{"compound": "ZrPt2Ni", "space_group": "I4/mmm", "method": "HISS", "elastic modulus C13 [GPa]": 184.4, "elastic modulus C33 [GPa]": 343.1, "elastic modulus C44 [GPa]": 117.5, "ν_VRH": 0.311, "isotropic aggregate VP [km s⁻¹]": 4.954, "polycrystalline shear wave velocity [km s⁻¹]": 2.594}
{"compound": "GaAl3P3As", "space_group": "R3m", "method": "LDA", "elastic modulus C13 [GPa]": 43.34, "elastic modulus C33 [GPa]": 168.8, "elastic modulus C44 [GPa]": 43.33, "ν_VRH": 0.259, "HV (empirical estimate) [GPa]": 7.385, "isotropic aggregate VP [km s⁻¹]": 6.828}
{"compound": "Ta2Pb", "space_group": "I4/mmm", "method": "PBEsol", "elastic modulus C13 [GPa]": 104.6, "elastic modulus C33 [GPa]": 239.5, "elastic modulus C44 [GPa]": 89.46, "ν_VRH": 0.285, "isotropic aggregate VP [km s⁻¹]": 4.041, "polycrystalline shear wave velocity [km s⁻¹]": 2.216}
{"compound": "α-CW2", "space_group": "P-3m1", "method": "r2SCAN", "elastic modulus C13 [GPa]": 260.4, "elastic modulus C33 [GPa]": 559.9, "elastic modulus C44 [GPa]": 172.9, "ν_VRH": 0.285, "isotropic aggregate VP [km s⁻¹]": 5.737, "polycrystalline shear wave velocity [km s⁻¹]": 3.147, "experimental value": "CW2 (P-31m): Poisson's ratio 0.286 (polycrystal)"}
{"compound": "Ag3AuS2", "space_group": "R32", "method": "r2SCAN", "elastic modulus C13 [GPa]": 35.08, "elastic modulus C33 [GPa]": 59.47, "elastic modulus C44 [GPa]": 1.84, "ν_VRH": 0.449}
{"compound": "Sc3FeS6", "space_group": "R-3", "method": "PBEsol", "elastic modulus C13 [GPa]": 73.35, "elastic modulus C33 [GPa]": 133.7, "elastic modulus C44 [GPa]": 27.35, "max. atomic spin moment ms [μB]": 1.101, "ν_VRH": 0.359, "isotropic aggregate VP [km s⁻¹]": 5.842}
{"compound": "digadolinium carbide", "space_group": "R-3m", "method": "HSE06", "elastic modulus C13 [GPa]": 17.18, "elastic modulus C33 [GPa]": 66.11, "elastic modulus C44 [GPa]": 13.20, "max. atomic spin moment ms [μB]": 7.175, "ν_VRH": 0.270, "isotropic aggregate VP [km s⁻¹]": 3.398}
{"compound": "Tl2SbBi", "space_group": "P-4m2", "method": "r2SCAN", "elastic modulus C13 [GPa]": 28.19, "elastic modulus C33 [GPa]": 44.34, "elastic modulus C44 [GPa]": 17.18, "ν_VRH": 0.332, "isotropic aggregate VP [km s⁻¹]": 2.530, "polycrystalline shear wave velocity [km s⁻¹]": 1.268}
{"compound": "SrPbTeO6", "space_group": "P312", "method": "PBEsol", "elastic modulus C13 [GPa]": 49.08, "elastic modulus C33 [GPa]": 88.17, "elastic modulus C44 [GPa]": 37.13, "ν_VRH": 0.304, "isotropic aggregate VP [km s⁻¹]": 4.696, "polycrystalline shear wave velocity [km s⁻¹]": 2.494}
{"compound": "EuAgAl3", "space_group": "I4mm", "method": "r2SCAN", "elastic modulus C13 [GPa]": 55.82, "elastic modulus C33 [GPa]": 103.1, "elastic modulus C44 [GPa]": 45.35, "max. atomic spin moment ms [μB]": 6.786, "ν_VRH": 0.263, "isotropic aggregate VP [km s⁻¹]": 4.731}
{"compound": "Sc2OsAu", "space_group": "P4/mmm", "method": "HSEsol", "elastic modulus C13 [GPa]": 118.4, "elastic modulus C33 [GPa]": 155.5, "elastic modulus C44 [GPa]": 74.75, "ν_VRH": 0.318, "isotropic aggregate VP [km s⁻¹]": 4.436, "polycrystalline shear wave velocity [km s⁻¹]": 2.294}
{"compound": "Sn2SiGeO8", "space_group": "I-4m2", "method": "PBEsol", "elastic modulus C13 [GPa]": 137.9, "elastic modulus C33 [GPa]": 424.7, "elastic modulus C44 [GPa]": 73.61, "ν_VRH": 0.319, "isotropic aggregate VP [km s⁻¹]": 7.255, "polycrystalline shear wave velocity [km s⁻¹]": 3.743}
{"compound": "AgScSe2", "space_group": "P42/m", "method": "r2SCAN", "elastic modulus C13 [GPa]": 2.36, "elastic modulus C33 [GPa]": 49.65, "elastic modulus C44 [GPa]": 0.39, "ν_VRH": 0.360}
{"compound": "Ca2BiI", "space_group": "R-3m", "system": "keeping the Sr2BiI lattice", "method": "PBEsol", "elastic modulus C13 [GPa]": 5.32, "elastic modulus C33 [GPa]": 23.04, "elastic modulus C44 [GPa]": 4.59, "ν_VRH": 0.291, "isotropic aggregate VP [km s⁻¹]": 2.298, "polycrystalline shear wave velocity [km s⁻¹]": 1.248}
{"compound": "Ti2RuNi2Ag5", "space_group": "P4/mmm", "method": "PBEsol", "elastic modulus C13 [GPa]": 122.1, "elastic modulus C33 [GPa]": 194.8, "elastic modulus C44 [GPa]": 85.69, "max. atomic spin moment ms [μB]": 1.150, "ν_VRH": 0.337, "isotropic aggregate VP [km s⁻¹]": 4.728}
{"compound": "V2MnPd9", "space_group": "P4/mmm", "system": "keeping the Nb2MnPd9 lattice", "method": "PBEsol", "elastic modulus C13 [GPa]": 123.3, "elastic modulus C33 [GPa]": 225.1, "elastic modulus C44 [GPa]": 99.12, "max. atomic spin moment ms [μB]": 4.103, "ν_VRH": 0.290, "isotropic aggregate VP [km s⁻¹]": 5.012}
{"compound": "BeCo2Si", "space_group": "P4/mmm", "method": "HSE12s", "elastic modulus C13 [GPa]": 134.9, "elastic modulus C33 [GPa]": 480.3, "elastic modulus C44 [GPa]": 168.5, "ν_VRH": 0.236, "isotropic aggregate VP [km s⁻¹]": 8.172, "polycrystalline shear wave velocity [km s⁻¹]": 4.803}
{"compound": "Al2GeS", "space_group": "I-42d", "method": "PBEsol", "elastic modulus C13 [GPa]": 50.44, "elastic modulus C33 [GPa]": 99.81, "elastic modulus C44 [GPa]": 42.05, "median of the energy distribution of optical transitions [eV]": 3.594, "ν_VRH": 0.290, "isotropic aggregate VP [km s⁻¹]": 6.029}
{"compound": "ordered ScTe0.5S0.5", "space_group": "P4/mmm", "method": "PBEsol", "elastic modulus C13 [GPa]": 21.10, "elastic modulus C33 [GPa]": 210.6, "elastic modulus C44 [GPa]": 17.41, "ν_VRH": 0.304, "isotropic aggregate VP [km s⁻¹]": 5.218, "polycrystalline shear wave velocity [km s⁻¹]": 2.771}
{"compound": "Ta2Ge", "space_group": "I4/mmm", "method": "HSE06", "elastic modulus C13 [GPa]": 116.8, "elastic modulus C33 [GPa]": 435.2, "elastic modulus C44 [GPa]": 86.89, "ν_VRH": 0.282, "isotropic aggregate VP [km s⁻¹]": 4.898, "polycrystalline shear wave velocity [km s⁻¹]": 2.698}
{"compound": "BeSc2SiN4", "space_group": "I-42m", "method": "PBEsol", "elastic modulus C13 [GPa]": 135.1, "elastic modulus C33 [GPa]": 256.0, "elastic modulus C44 [GPa]": 38.57, "ν_VRH": 0.373, "isotropic aggregate VP [km s⁻¹]": 8.167, "polycrystalline shear wave velocity [km s⁻¹]": 3.672}
{"compound": "EuRuAs", "space_group": "P4/nmm", "method": "rVV10", "elastic modulus C13 [GPa]": 49.15, "elastic modulus C33 [GPa]": 86.88, "elastic modulus C44 [GPa]": 34.60, "max. atomic spin moment ms [μB]": 6.888, "ν_VRH": 0.258, "isotropic aggregate VP [km s⁻¹]": 3.902}
{"compound": "KCoO2", "space_group": "P6_3/mmc", "method": "r2SCAN", "elastic modulus C13 [GPa]": 70.73, "elastic modulus C33 [GPa]": 268.3, "elastic modulus C44 [GPa]": 70.16, "ν_VRH": 0.248, "isotropic aggregate VP [km s⁻¹]": 7.385, "polycrystalline shear wave velocity [km s⁻¹]": 4.275}
{"compound": "Ru2CuAl", "space_group": "P4/mmm", "method": "vdW-DF-C09", "elastic modulus C13 [GPa]": 195.1, "elastic modulus C33 [GPa]": 307.4, "elastic modulus C44 [GPa]": 177.4, "ν_VRH": 0.292, "isotropic aggregate VP [km s⁻¹]": 6.394, "polycrystalline shear wave velocity [km s⁻¹]": 3.466}
{"compound": "Sr2CdZnO2Se2", "space_group": "P3m1", "method": "PBEsol", "elastic modulus C13 [GPa]": 39.94, "elastic modulus C33 [GPa]": 78.68, "elastic modulus C44 [GPa]": 27.04, "ν_VRH": 0.306, "isotropic aggregate VP [km s⁻¹]": 4.232, "polycrystalline shear wave velocity [km s⁻¹]": 2.237}
{"compound": "HfNbAg", "space_group": "I4mm", "method": "PBEsol", "elastic modulus C13 [GPa]": 110.2, "elastic modulus C33 [GPa]": 211.8, "elastic modulus C44 [GPa]": 51.29, "ν_VRH": 0.401, "isotropic aggregate VP [km s⁻¹]": 3.914, "polycrystalline shear wave velocity [km s⁻¹]": 1.592}
{"compound": "ordered Sr0.5Ca0.5S2", "space_group": "P4/nbm", "method": "PBEsol", "elastic modulus C13 [GPa]": 27.52, "elastic modulus C33 [GPa]": 102.3, "elastic modulus C44 [GPa]": 32.23, "median of the energy distribution of optical transitions [eV]": 5.542, "ν_VRH": 0.252, "isotropic aggregate VP [km s⁻¹]": 5.644}
{"compound": "BeGa2SiN4", "space_group": "I-42m", "method": "PBEsol", "elastic modulus C13 [GPa]": 154.2, "elastic modulus C33 [GPa]": 324.8, "elastic modulus C44 [GPa]": 180.8, "ν_VRH": 0.238, "isotropic aggregate VP [km s⁻¹]": 8.791, "polycrystalline shear wave velocity [km s⁻¹]": 5.158}
{"compound": "Co3Pd2", "space_group": "P4/mmm", "system": "keeping the Co3Ni2 lattice", "method": "PBEsol", "elastic modulus C13 [GPa]": 357.5, "elastic modulus C33 [GPa]": 579.4, "elastic modulus C44 [GPa]": 234.7, "max. atomic spin moment ms [μB]": 1.737, "ν_VRH": 0.327, "isotropic aggregate VP [km s⁻¹]": 7.471}
{"compound": "MnPd3Ni12", "space_group": "P4/mmm", "method": "r2SCAN", "elastic modulus C13 [GPa]": 158.5, "elastic modulus C33 [GPa]": 276.1, "elastic modulus C44 [GPa]": 119.6, "max. atomic spin moment ms [μB]": 3.660, "ν_VRH": 0.303, "isotropic aggregate VP [km s⁻¹]": 5.768}
{"compound": "Cs3Ag2I", "space_group": "P4/mmm", "method": "vdW-DF2", "elastic modulus C13 [GPa]": 5.36, "elastic modulus C33 [GPa]": 17.82, "elastic modulus C44 [GPa]": 5.25, "ν_VRH": 0.253, "isotropic aggregate VP [km s⁻¹]": 2.053, "polycrystalline shear wave velocity [km s⁻¹]": 1.181}
{"compound": "Ga3Al3P4N2", "space_group": "P3m1", "method": "r2SCAN", "elastic modulus C13 [GPa]": 54.32, "elastic modulus C33 [GPa]": 246.9, "elastic modulus C44 [GPa]": 52.54, "ν_VRH": 0.265, "HV (empirical estimate) [GPa]": 9.096, "isotropic aggregate VP [km s⁻¹]": 7.214}